DFT results

crystal; symmetry; case; observed; method; result
CaF2-type NiSi₂; -; -; -; PBEsol; min. optical phonon freq. at Γ (imag. as negative) 310.2 1/cm
NaMgAs; P4/nmm, no. 129; under biaxial strain of -2.25% in the (001) plane; unstrained NaMgAs (P4/nmm): a = 4.417, c = 7.13 Å (diffraction); PBEsol; "a-axis lattice constant 4.283 Å; lattice parameter c 7.222 Å; calculated density 3.064 g/cm3; average nearest-neighbor distance ⟨dNN⟩ 2.774 Å; shortest Na–neighbor distance in the first coordination shell 2.985 Å; longest center-to-vertex distance in the Na coordination polyhedron 3.594 Å"